Calculated properties

TM gives HfPt6Ga (space group P4/mmm) a volume of 15.3 Å³ per atom.
r2SCAN+D3(BJ) predicts that beta-PtO2 (space group Pnnm) has a volume of 10.6 Å³ per atom.
HSE06 hybrid DFT predicts that Ca2Ag2BiSb (space group Pmc21) has a volume of 26.0 Å³ per atom.
SevenNet-0 (machine-learned potential) gives SrLiAgO2 (space group P-4m2) a volume of 15.8 Å³ per atom.
r2SCAN meta-GGA gives Rb3TcO4 (space group I-42m) a volume of 21.0 Å³ per atom.
EAM (force field) gives monoclinic Mo5Ti3Ta (space group Cm, monoclinic) a volume of 16.4 Å³ per atom.
DFT (PBEsol) gives monoclinic InLaCa2Se2S2 (space group P2/m, monoclinic) a volume of 25.9 Å³ per atom.
PET-OMat-S (machine-learned potential) gives SrV2O6 (space group C2/c) a volume of 18.7 Å³ per atom. When SrV2O6 (Pnma) is measured, the volume is 12.49 Å³/atom (diffraction).